According to MACE-MPA-0 (machine-learned potential), beta-Mn$_2$V$_2$O$_7$ (C2/m) has a V/N of 13.5 Å^3/atom. Experimentally, it has a volume of 12.85 Å³/atom (diffraction).

According to DFT-r2SCAN, orthorhombic Zn$_3$SeS$_2$ (Imm2) has a V/N of 20.6 Å^3/atom.

According to rev-vdW-DF2, orthorhombic InBr (Cmcm) has a V/N of 32.2 Å^3/atom. Measurements on it find a volume of 32.67 Å³/atom (diffraction).

According to DFT-PBE, TiWAl6 (C2/m) has a V/N of 15.4 Å^3/atom.

According to DFT-PBEsol, RbFeS2 (C2/c) has a V/N of 24.1 Å^3/atom.

According to DFT-PBE, chalcopyrite CdGeAs2 (I-42d) has a V/N of 26.2 Å^3/atom.

According to DFT-PBEsol, tetragonal Li$_2$ScInO$_4$ (I$\bar{4}$m2) has a V/N of 10.5 Å^3/atom.

At the SevenNet-l3i5 (machine-learned potential) level, orthorhombic YCoNi$_3$B (C222) shows a V/N of 12.4 Å^3/atom.

According to DFT-PBE, zinc-blende InSb (F-43m) has a V/N of 36.6 Å^3/atom. Measurements on it find a volume of 34.12 Å³/atom (diffraction).

According to GFN1-xTB (tight binding), cubic Ge$_5$C$_3$ (P$\bar{4}$3m) has a V/N of 15.3 Å^3/atom.

At the r²SCAN+rVV10 level, cubic Na$_4$MoWO$_8$ (F$\bar{4}$3m) shows a V/N of 13.1 Å^3/atom.

At the PET-OMat-S (machine-learned potential) level, cubic VNiP (F$\bar{4}$3m) shows a V/N of 13.5 Å^3/atom.

According to MACE-MPA-0 (machine-learned potential), B2 AuZn (Pm-3m) has a V/N of 16.2 Å^3/atom. In the lab, it shows a volume of 15.58 Å³/atom (diffraction).

At the DFT-PBEsol level, TiO2 (P3121) shows a V/N of 19.4 Å^3/atom. In experiments on TiO2 (P42/mnm), the volume is 10.41 Å³/atom (diffraction).

At the DFT-PBE level, NaBiO2 (P21/m) shows a V/N of 19.1 Å^3/atom. In experiments on NaBiO2 (C2/c), the volume is 15.60 Å³/atom (diffraction).

At the PET-MAD-S 1.6 (machine-learned potential) level, tetragonal Ca$_2$Cd$_6$SiGe (P4mm) shows a V/N of 23.3 Å^3/atom.

At the SevenNet-l3i5 (machine-learned potential) level, tetragonal V$_2$Fe$_2$BiAs (P$\bar{4}$m2) shows a V/N of 15.8 Å^3/atom.

According to PET-MAD-S 1.6 (machine-learned potential), InBNSb (R3m) has a V/N of 17.4 Å^3/atom.

At the PET-OMAD-S (machine-learned potential) level, orthorhombic TiPdSi$_2$ (Pmc2$_1$) shows a V/N of 14.5 Å^3/atom.

According to SevenNet-l3i5 (machine-learned potential), hessite (Ag$_2$Te) has a V/N of 23.5 Å^3/atom. Experiment gives it a volume of 22.61 Å³/atom (diffraction).

At the PET-OMAD-S+D3(BJ) (machine-learned potential) level, zinc-blende GaN (F$\bar{4}$3m) shows a V/N of 11.2 Å^3/atom. In experiments on GaN (P63mc), the volume is 11.52 Å³/atom (diffraction).

At the Stillinger-Weber (force field) level, monoclinic ZnCd$_2$Hg$_3$S$_3$Te$_3$ (Cm) shows a V/N of 28.3 Å^3/atom.

At the DFT-PBEsol level, VCrF6 (R-3) shows a V/N of 11.9 Å^3/atom.

At the DFT-r2SCAN level, wurtzite InP (P63mc) shows a V/N of 25.7 Å^3/atom. Experimentally, InP (F-43m) has a volume of 25.27 Å³/atom (diffraction).